Calculated properties

PBEsol predicts that ScGaN2 [Cm] (+2% uniaxial strain along [010], other dimensions held) has an energy relative to the unstrained structure of 4.001 meV per atom and a stress along the uniaxial loading direction (positive for tension) of 5.101 GPa.
r²SCAN predicts that SnMgBr6 [#148] (+1.5% biaxial strain parallel to (0001)) has an out-of-plane strain normal to (0001) of -0.942 %.
HSE06+D3(BJ) gives ordered VMo0.5W0.5O5 [#81] (remark: not the ground state) a theoretical Eg of 2.73 eV.
r²SCAN+SOC predicts that LiKTe [#62] has a mean atomic volume of 29.2 A^3/atom. As measured, LiKTe (P4/nmm) has a volume of 30.12 Å³/atom (diffraction).
MACE-MPA-0 (machine-learned potential) gives NaAg4Br5 [I4/mmm] (+1.6% biaxial strain in the (001) plane) (remark: without LO-TO splitting) a highest optical phonon frequency at Γ of 149 cm-1.
r²SCAN gives PtPdF6 [#148] (uniaxial strain ε = -1% along [0001]) a mean density of states in a window of roughly ±0.2 eV centred on EF of 1.104 states/eV per atom.
PBEsol gives AgNaSe [#216] a longitudinal acoustic velocity (polycrystalline average) of 3.594 km s⁻¹, a polycrystalline transverse sound velocity of 1.830 km s⁻¹ and a θD^el of 217.2 K.
GFN1-xTB (tight binding) predicts that B4P3Sb [#156] (uniaxial strain ε = -0.5% along [1-100]) (remark: without LO-TO splitting) has a highest optical phonon frequency at Γ of 785 cm-1.
r²SCAN+D3(BJ) predicts that NbSc3O [#221] has a mean density of states in a window of roughly ±0.2 eV centred on EF of 1.154 states/eV per atom.
LDA gives ordered Mg0.125Zn0.875S [#156] a formation energy of -0.95 eV/atom.
HSE06 predicts that Bi2SrBaO2Se3 [#8] has a min. optical phonon freq. at Γ (imag. as negative) of 45.80 cm-1.
SevenNet-l3i5 (machine-learned potential) predicts that titanium cobalt antimonide (TiCoSb) [#129] has a formation energy of -0.48 eV/atom.
ωB97X predicts that Al2GaP2As [#156] has a theoretical Eg of 6.61 eV.
MACE-MPA-0 (machine-learned potential) gives NbYS4 [#15] a mean atomic volume of 22.0 A^3/atom.
HSE06 predicts that Co2RuFeZr2Sc2 [#107] has a B0 of 150 GPa.
PBEsol gives VO2At [Cmcm] a total magnetic moment per atom of 0.23 μB per atom.